DFT results

Within PBE, the (110) surface of Sc3InAlN5 [I4mm] (4.5 Å film) is found to have an ionization energy of 3.57 eV. Within r2SCAN, the (11-20) surface of Ag2Al5 [R-3m] (7.2 Å film) is found to have a work function of 4.05 eV. Within HSE06, a (010) thin film of ScInN₂ (slab thickness ca. 8 Å, Miller indices {110} referred to the underlying cubic lattice) is found to have a theoretical smallest direct gap of 0.649 eV. Cl substituting for S (site 1 of 3) in Pt4S3Se5 [P3m1] (1 in 9) was studied in r2SCAN+D3(BJ), where its substitution energy equals 0.62 eV. A (110) thin film of CoFe (around 10 angstroms thick, outermost iron swapped out for hafnium) was studied in PBE, where its magnetic moment equals 1.36 μB per atom. TiNbCN [P6̄m2] was studied in PBEsol, where its bulk modulus equals 243 GPa. The (101) surface of KFe2As2 [I4/mmm] (3.6 Å film) was studied in PBE, where its work function equals 4.32 eV. GdAlO₃ [C2/m] was studied in PBEsol, where its volume equals 12.9 Å³ per atom. Experiment gives GdAlO3 (Pnma) a volume of 10.38 Å³/atom (295 K, diffraction). Within r2SCAN, substitutional platinum on the ruthenium site in RuGe [Pm3̄m] (substitution level 1/16) (remark: doubtful) is found to have a substitution energy of 0.47 eV. InGaNAs [R3m] was studied in LDA, where its density of states within about 0.2 eV of the Fermi level equals 0.298 states/eV per atom. A sheet of Ge2SSe [P21/m] (2 layers) was studied in rVV10, where its cleavage energy equals 0.51 J/m². A neutral zinc vacancy in MgZnO₂ [P3m1] (36-atom simulation cell, -1% equibiaxial strain parallel to (0001)) was studied in PBE, where its theoretical widest gap near the Fermi level equals 1.940 eV and its theoretical gap between filled and empty levels equals 0.000 eV. In the lab, Mg0.5Zn0.5O (alloy) shows a band gap of 4.5 eV (film). a (010)-oriented PdAuSn₈ surface [C222] (film 5.8 angstroms in thickness) was studied in PBE (remark: doubtful), where its density of states within about 0.2 eV of the Fermi level equals 0.200 states/eV per atom. Cd₂V₂O₇ [C2/m] was studied in r2SCAN, where its volume equals 14.1 Å³ per atom. In experiments on Cd2V2O7 (P-1), the volume is 12.79 Å³/atom (296 K, diffraction). a (110)-oriented TiTaSi₄ surface [F222] (film 8.3 angstroms in thickness) was studied in LDA, where its density of states within about 0.2 eV of the Fermi level equals 0.571 states/eV per atom. A two-dimensional (2D) nanosheet of TaWS₄ [Cm] (1 layer thick) was studied in PET-OMat-S (machine-learned potential) (remark: doubtful: it includes the strain energy of another functional's geometry), where its formation energy equals -0.94 eV per atom.